Computed values

Cd2MgTe6Zn3 [Pmm2] | DD-r2SCANH | calculated bandgap 2.33 eV
GePb4S2Se3 [R-3m], under biaxial strain of -1.5% in the (11-20) plane | HSE06 | calculated bandgap 0.47 eV
AgCd4Cu [C2/m] | HSE06 | calculated bandgap 0.00 eV
C5H12Se4 [I-4] | LDA | calculated bandgap 3.26 eV
SnNb2O6 [C2/c] | HSE12 | calculated bandgap 2.76 eV; vs experimental value: band gap = 2.4 eV
IrGeTe4 [P2/m], on the lattice of IrSnTe4 | HSE06 | calculated bandgap 0.00 eV
SSb [P-3m1], under biaxial strain of +0.5% in the (0001) plane | LDA | calculated bandgap 0.00 eV
Cd2Hg4S3Se3 [P3m1], under biaxial strain of +1.2% in the (0001) plane | HSE06 | calculated bandgap 0.38 eV
Ag2Se [Pn-3m] | WC | calculated bandgap 1.39 eV; vs experimental value: Ag2Se (P212121): band gap = 0.07 eV (approximate)
As2GeS2Te2 [Pmm2], under 0.5 GPa | GGA-PBEsol | calculated bandgap 0.00 eV
Fe3B [Pnma], +1% biaxial strain in the (010) plane | r²SCAN | calculated bandgap 0.00 eV
cobalt diselenide (CoSe2) [C2/m], under 9 GPa | mTASK | calculated bandgap 0.00 eV; vs experimental value: CoSe2 (Pa-3) at ambient pressure: band gap = 0 eV (a metal, no gap)